Computed values

According to r²SCAN, tetragonal TiPdSi$_{2}$ (P4/mmm) (-1% biaxial strain in the (001) plane) has a lattice constant a of 3.940 Å, a lattice constant c of 3.584 Å, a density of 6.281 g/cm³, a mean distance to the nearest neighbour of 2.663 Å, a shortest distance from Ti to its first shell of neighbours of 2.663 Å and a longest distance from Ti to its first shell of neighbours of 2.786 Å.

According to r²SCAN, hexagonal Re$_{3}$Se$_{2}$Te$_{4}$ (P$\bar{6}$m2) (remark: doubtful: it includes the strain energy of another functional's geometry) has a formation energy of 0.09 eV/atom.

At the GGA-PBEsol level, A15 V$_{3}$Pd shows a formation energy of -0.16 eV/atom.

According to GGA-PBEsol, tetragonal silicon(IV) oxide (SiO$_{2}$) (I4$_{1}$/amd) (started as anatase) has a volume of 8.6 Å³/atom. Experiment gives SiO2 (P3221) a volume of 12.56 Å³/atom (diffraction).

According to GGA-PBEsol, orthorhombic Ge$_{2}$TiSiO$_{8}$ (Pmmm) has a theoretical smallest direct gap of 1.310 eV.

At the r²SCAN level, CoPd2Cu3Sn6 (P3m1) shows a formation energy of -0.13 eV/atom.

According to HSE, triclinic SrCaPb$_{4}$O$_{10}$ (P1) has a formation energy of -1.37 eV/atom.

At the HSE12s level, trigonal HfPtS$_{3}$Te (P3m1) (+1.5% uniaxial strain along [0001]) shows a theoretical smallest direct gap of 1.626 eV and a median energy of the optical transitions of 3.686 eV.

According to HSE, tetragonal Hf$_{5}$Fe$_{4}$Au (P4/mmm) (on the lattice of Ti5Fe4Au) has a density of states within about 0.2 eV of the Fermi level of 0.299 states/eV per atom.

According to r²SCAN, rhombohedral Ba$_{3}$RuS$_{6}$ (R$\bar{3}$c) has a density of 4.185 g/cm³, a mean distance to the nearest neighbour of 2.625 Å, a lattice constant a of 11.07 Å, a lattice constant c of 15.83 Å and a mean distance from the Ba site to its 8 nearest neighbours of 3.172 Å.

At the PET-OMAD-S (machine-learned potential) level, SiGe (I-4) (on the lattice of SiSn) shows a bulk modulus of 23 GPa.

At the r²SCAN level, GaAl2B2As5 (R3m) shows a lattice constant a of 3.769 Å, a lattice constant c of 46.70 Å, a density of 4.509 g/cm³ and a mean distance to the nearest neighbour of 2.239 Å.

At the r2SCAN+D3(BJ) level, trigonal ScBi$_{3}$Sb$_{2}$Te$_{9}$ (P3m1) (+0.5% uniaxial strain along [11-20]) shows a volume of 33.5 Å³/atom.

According to HSE, rhombohedral MoPF$_{6}$ (R$\bar{3}$) has a theoretical band gap of 3.44 eV.

According to PET-OMat-S (machine-learned potential), hexagonal CoPb$_{8}$ (P$\bar{6}$2m) has a formation energy of 0.09 eV/atom.

According to MS-B86bl, orthorhombic ZrMnPt$_{2}$ (Pmmm) (remark: not the ground state) has a volume of 15.7 Å³/atom.

According to GGA-PBEsol, orthorhombic MgY$_{2}$Se$_{4}$ (Aem2) has a volume of 31.5 Å³/atom.

According to DFT-LDA, rhombohedral elemental sulfur (R$\bar{3}$) has a hole mass (harmonic mean over directions) of 1.781 m_e.

According to PET-OMat-S (machine-learned potential), Cd4MgIn3 (R-3m) (remark: without LO-TO splitting) has a highest zone-center phonon frequency of 123 cm-1.

According to MACE-MPA-0 (machine-learned potential), cubic Ta$_{6}$PtAl (Pm$\bar{3}$) (on the lattice of V6PtAl) has a bulk modulus of 454 GPa.

According to HSE, tetragonal Ti$_{4}$CuNi (P4/mmm) (at 2 GPa) has a theoretical band gap of 0.00 eV.

At the GFN1-xTB (tight binding) level, trigonal NbWMoS$_{6}$ (P3m1) (-1.5% uniaxial strain along [11-20]) (remark: doubtful: it relaxed to a cell whose proportions differ from the given one's by over 8%) shows a density of states within about 0.2 eV of the Fermi level of 0.485 states/eV per atom, an energy relative to the unstrained cell of 1.674 meV/atom and a uniaxial stress, positive in tension of -2.298 GPa.

At the BEEF-vdW level, rhombohedral NaRhS$_{2}$ (R3m) shows an elastic Debye temperature of 326.8 K.

At the r²SCAN level, B2 rhodium aluminide (-1.5% biaxial strain in the (001) plane) shows a density of 8.289 g/cm³, a mean distance to the nearest neighbour of 2.567 Å, a shortest distance from Rh to its first shell of neighbours of 2.567 Å, a longest distance from Rh to its first shell of neighbours of 2.567 Å and a strain normal to the (001) plane of 1.587 %. In experiments on unstrained RhAl (Pm-3m), the density is 8.1 g/cm³ (X-ray).